Simulation summary

compound & symmetry & system & method & E_f [eV per atom] & expt. \\
\hline
Y3Sb2Te & I4/mmm & - & r2SCAN & -1.48 & - \\
LaIn2Bi & P4/mmm & - & r²SCAN+rVV10 & -0.63 & - \\
BaZn2(AsO4)2 & P2_1/c & - & r2SCAN & -1.89 & - \\
Y2ZnAl3 & Cmce & no spin & r2SCAN & -0.54 & - \\
Cr & Im-3m & no spin & r2SCAN & 0.26 & - \\
Zn4Te3Se & R3m & - & r2SCAN & -0.62 & - \\
Tl2Ag2HfTe4 & C2/m & - & HSE06 & -0.52 & - \\
calcium ferrite-type strontium indium oxide & - & - & HSE06 & -2.01 & - \\
Bi4Ta2O11 & P-1 & - & r2SCAN & -2.10 & - \\
ordered Sc0.5In0.5N & Pmc2_1 & - & r2SCAN & -0.99 & - \\
pyrite-type tin(IV) oxide & - & - & HSE06 & -1.57 & SnO2 (P42/mnm): formation enthalpy = -138.1 kcal/mol (291 K) \\
Sc4Te4Se & C2/m & - & r²SCAN+rVV10 & -1.52 & - \\
Pd2In3 & P-3m1 & - & r2SCAN & -0.56 & formation enthalpy = -285 kJ/mol, or -0.591 eV per atom (at 300 K, by direct drop calorimetry) \\
Ag4Bi2O5 & Pnna & - & r2SCAN & -0.67 & - \\
Ba2As & R-3m & - & r²SCAN+rVV10 & -1.08 & - \\
antiperovskite Sr3SbN & Pm-3m & - & r²SCAN+rVV10 & -1.17 & - \\
HgCd2Te3 & Imm2 & - & HSE06+D3 & -0.38 & - \\
Ag3PSe4 & Pmn21 & - & HSE06 & -0.20 & - \\
YPd5As & P4/mmm & - & r2SCAN & -0.72 & - \\
V3Sn & Cmcm & without spin polarization & r2SCAN & -0.07 & V3Sn (cubic, Pm-3n): formation enthalpy = -66.9 kJ/mol (298 K) \\
AgCu2PSe4 & I-42m & - & r2SCAN & -0.19 & - \\
Nd11Au4In9 & Cmmm & - & r2SCAN & -0.74 & - \\
Zr6CoAl2 & P-62m & - & r2SCAN & -0.33 & - \\
BaZnOSe & Cmcm & - & r2SCAN & -1.99 & - \\